Simulation summary

compound, symmetry, case, method, remark, result, measured
(100) orthorhombic Si2TiZr surface, Pmn21, film thickness 3.7 Å, PBE, -, surface energy γ 1.9 J/m2, -
(11-20) δ-NW surface, P-6m2, film thickness 14.3 Å, PBE, -, surface energy γ 1.7 J/m2, -
hexagonal AlGa2N3, P63mc, "Hg at the Ga position (site 1 of 2), substituted fraction x = 1/12", PBE, -, energy of substitution 5.1 eV, -
(010) monoclinic O2Zr surface, -, film thickness 10.5 Å, rev-vdW-DF2, -, calculated band gap 1.8 eV, bulk O2Zr (P21/c): band gap = 5.5 eV
tetragonal C3HfNbTa, I4mm, "W at the Nb position, substituted fraction x = 1/5", r2SCAN, -, "cell length a 3.192 Å; c-axis length 13.53 Å; ⟨d_NN⟩ (dopant site, 6-fold coordination) 2.241 Å; relative change in mean atomic volume -0.628 %", -
monoclinic Al4GeO8, C2/m, -, HSE06@PBE, -, calculated largest gap near E_F 5.510 eV; calculated E_LUMO − E_HOMO 5.510 eV, -
hexagonal Pb2W, P6222, -, EAM (force field), -, volume per atom 26 Å^3/atom, -
orthorhombic GeSi3W2, Amm2, -, PET-OMAD-S (machine-learned potential), without LO-TO splitting, highest optical phonon frequency at Γ 403 cm-1, -
rhombohedral AlGaIn2O6, R3, "neutral Al vacancy, simulation box of 40 atoms", PBEsol, -, average nearest-neighbor outward relaxation at the defect site 0.217 Å; maximum displacement of a host atom from its unrelaxed position 0.257 Å, -
monoclinic C2N3Nb5, Cm, "Ta at the Nb position (site 3 of 5), substituted fraction x = 1/15", AM05, -, density of states within about 0.4 eV of the Fermi energy 0.452 states/eV per atom, -
tetragonal Co3Ni3Sb2, P4mm, -, PET-OMat-S (machine-learned potential), -, compression modulus 176 GPa, -
monoclinic Cd4HgS5, Cm, "N at the S position (site 3 of 5), substituted fraction x = 1/15", LDA, "doubtful: the cells may be in different spin or electronic states, so their differences needn't come from the stated change", calculated largest gap near E_F 0.219 eV, -
(0001) hcp Co surface, -, film thickness 5.9 Å, PBEsol, -, mean NN distance 2.414 Å; height difference between the highest and lowest nuclei in the film 3.909 Å; shortest interatomic distance 2.414 Å, -
orthorhombic NbO4Ti, Cmmm, -, PBE, doubtful: it includes the strain energy of another functional's geometry, E_form -2.7 eV per atom, -
(110) tetragonal Al2CoNi surface, P4/mmm, film thickness 6.1 Å, PBE, -, electron work function 4.8 eV, -
TaVC2, P4/mmm, -, PBE, -, volume per atom 10 Å^3/atom, -